With MACE-MPA-0 (machine-learned potential), we obtain for Sn$_7$Si$_2$C$_3$ (space group Cm, #8) a compression modulus of 80 GPa.

In the lab, Kr (solid, Fm-3m) at ambient pressure shows a band gap of 11.7 eV (20 K, optical absorption). With HSE06+D3, we obtain for Kr (space group P6$_3$/mmc, #194) (at 1 GPa) a computed electronic band gap of 8.75 eV.

Measurements on SiSe2 (Ibam) find a volume of 28.25 Å³/atom (diffraction). Calculations on SiSe$_2$ (space group Ibam, #72) with PET-OMat-S+D3(BJ) (machine-learned potential) (remark: doubtful: it relaxed to a cell whose proportions differ from the given one's by over 8%) yield a V/N of 27.1 Å³/atom.

With TASK, we obtain for Al$_2$SeSCl$_2$ (space group Pm, #6) (+2.4% uniaxial strain along [010]) an absorption edge at α = 10 μm⁻¹ of 6.144 eV, a reflectance at 589 nm of 8.841 %, a real part of the complex refractive index at 589 nm of 1.846, an extinction coefficient at 589 nm of 0.000, a real part of the complex refractive index at 193 nm of 2.548 and an extinction coefficient at 193 nm of 0.213.

With OFR2, we obtain for Sc$_6$AlGaO (space group P4$_2$/mmc, #131) a computed electronic band gap of 0.00 eV.

With r²SCAN+rVV10, we obtain for rocksalt LaS (on the lattice of ThS) (remark: doubtful) a mean carrier speed at the Fermi energy of 7.922 10⁵ m/s.

With PBEsol+D3(BJ), we obtain for stannite Cu$_2$CdGeSe$_4$ (space group I$\bar{4}$2m, #121) (-2% biaxial strain in the (001) plane) an E$_{strained}$ − E$_{unstrained}$ of 4.054 meV per atom and a direction-averaged in-plane stress σ$_{ip}$ (positive for tension) of -1.432 GPa.

Calculations on Hf$_3$Ru (space group Pm$\bar{3}$n, #223) with DFT-r2SCAN yield a V/N of 19.1 Å³/atom.